Computed values

Calculations on Ni₄IrCu₃ (space group P2/c) with r²SCAN yield a formation enthalpy of 0.1 eV per atom.
With HSE, we obtain for Cs₂MgSnS₄ (space group I-4) a calculated minimum direct energy gap of 3.64 eV, a calculated electronic band gap Eg with SOC included of 3.63 eV and a calculated direct band gap with SOC of 3.63 eV.
With r²SCAN, we obtain for B2 AuZn (space group Pm-3m) a ⟨V_Bader⟩(Au) of 19.9 Å³ and a ⟨V_Bader⟩(Zn) of 11.3 Å³.
With r2SCAN+rVV10, we obtain for C17H15ClCuN2O2 (space group P-1) an energy above the convex hull of 193 meV atom⁻¹, a cohesive energy of the solid of 5.08 eV per atom and a mass per unit volume of 1.71 g cm⁻³.
Calculations on FePtAl₂ (space group Fm-3m) with r²SCAN yield a lightness in the CIE L*a*b* color space of 81, an a* of -2, a CIELAB b* (+ yellow, − blue) of 8 and a CIE 1976 a,b chroma of 8.
With r²SCAN, we obtain for NaCaAlF₆·H₂O (space group C2/c) a volume of 10 Å³/atom. In the lab, NaCaAlH2OF6 (P21/c) shows a volume of 10.29 Å³/atom (diffraction).
With r²SCAN, we obtain for Mg4HfTa3N8 (space group R-3m) an elastic tensor component C11 of 497 GPa, an elastic tensor component C12 of 114 GPa, an elastic tensor component C13 of 94.1 GPa, an elastic tensor component C33 of 430 GPa, an elastic tensor component C44 of 128 GPa and an elastic tensor component C14 of 7.0 GPa.
With r2SCAN+rVV10, we obtain for NaBeInCl₄ (space group P2₁/m) an energy separation between the two highest valence bands of 0.00 eV.